Calculated properties

With DFT (PBE), we obtain for rutile-type FeF2 ([001] axis strained by +1%, remaining dimensions unchanged) a calculated band gap Eg of 0.41 eV. With DFT (PBEsol), we obtain for FePt (Pm-3m) (remark: not the ground state) a mean magnitude of the group velocity on the Fermi surface of 3.081 10⁵ m/s, a spin polarisation in the vicinity of the Fermi level of -82.32 % and a max. atomic spin moment ms of 2.961 μB. When FePt (P4/mmm) is measured, the ordered moment is 2.8 μB (for Fe). Calculations on W2SSe3 (P3m1) (-0.75% uniaxial strain along [1-100]) with GFN1-xTB (tight binding) yield a strain energy of 0.600 meV per atom and a uniaxial stress σ (positive in tension) of -1.420 GPa. Calculations on NbLaSe4 (P-4m2) with MACE-MPA-0 (machine-learned potential) (remark: doubtful) yield a cell volume per atom of 25.4 Å³ per atom. Calculations on RuO4 (C2/c) (under 4 GPa) with PET-OMat-S+D3(BJ) (machine-learned potential) yield a cell volume per atom of 13.2 Å³ per atom. With SevenNet-0 (machine-learned potential), we obtain for Ni2PtCoSi4 (P21/m) (under biaxial strain of +1.6% in the (001) plane) a strain energy of 3.646 meV per atom and a mean biaxial stress (tension positive) of 2.809 GPa. Calculations on Ni2Ta3Si (Fd-3m) with DFT (PBE) yield a max. atomic spin moment ms of 0.000 μB. With revPBE, we obtain for Co3CdO4 (Pm-3m) (remark: not the ground state) a net magnetization of 1.12 μB per atom. With PET-OMat-S+D3(BJ) (machine-learned potential), we obtain for Bi4ZnMgO12 (Pm) (under biaxial strain of -0.8% in the (001) plane) a strain energy of 0.991 meV per atom and a mean biaxial stress (tension positive) of -1.528 GPa. With WC, we obtain for HgY (R-3m) a formation energy from the elements of -0.44 eV atom⁻¹. With PBE+U, we obtain for Ni2AgBaF7 (Imma) a max. atomic spin moment ms of 1.840 μB. With MS2, we obtain for trigonal Te (under biaxial strain of +1.5% in the (10-10) plane) a lowest ω_opt(Γ) (< 0 if imaginary) of 83.06 cm-1. Calculations on rock salt LiBr (Fm-3m) with r2SCAN meta-GGA yield a cell volume per atom of 20.3 Å³ per atom. When LiBr (Fm-3m) is measured, the volume is 20.81 Å³/atom (diffraction). With PET-OMat-S+D3(BJ) (machine-learned potential), we obtain for RbYOTe (Pmm2) (-2.25% biaxial strain in the (001) plane) (remark: without LO-TO splitting) a highest optical phonon frequency at Γ of 408 cm-1. Calculations on VZrC2 (C2/m) (+1.6% axial strain in the [100] direction) with r2SCAN+rVV10 yield a N(E) within ~0.2 eV of EF of 0.427 states/eV per atom. With HSE03, we obtain for a sheet of InGaSe2 (+3.2% uniaxial strain along a shortest lattice vector, other dimensions held) a calculated band gap Eg of 1.73 eV. With TPSS, we obtain for SnHfPb2O6 (Pmm2) a direction-averaged hole mass mh (harmonic mean) of 0.904 m_0. With HSE06 hybrid DFT, we obtain for ordered Mg0.5Zn0.5O (Cm) a calculated band gap Eg of 3.55 eV. In experiments on Mg0.5Zn0.5O (alloy, P63mc), the band gap is 4.5 eV (film). Calculations on TaAs2 (I4/mmm) with PBE+D3(BJ) yield a N(E) within ~0.2 eV of EF of 0.436 states/eV per atom. With RPBE, we obtain for HfSiC2 (P3m1) (remark: doubtful: it includes the strain energy of another functional's geometry) a formation energy from the elements of -0.08 eV atom⁻¹. With DFT (PBEsol), we obtain for BiK2CPO7 (P21/m) (+3% axial strain in the [100] direction) a maximum distance from C to its first-shell neighbors of 1.325 Å and a strain averaged over the two transverse directions of -0.882 %. Calculations on ordered AlP0.2As0.8 (R3m) with PET-MAD-S 1.6 (machine-learned potential) yield a cell volume per atom of 22.4 Å³ per atom. Calculations on WNb2Ta2P5 (R-3m) with PET-OMat-S (machine-learned potential) yield a C44 of 98.90 GPa, a Poisson's ratio (Hill) of 0.345, a polycrystalline longitudinal sound velocity of 5.128 km/s, an aggregate shear-wave velocity VS of 2.497 km/s and a ΘD (elastic) of 330.0 K. Calculations on Hg4GeS6 (Cc) (+1.5% biaxial strain in the (001) plane) with rSCAN yield a cell volume per atom of 24.8 Å³ per atom.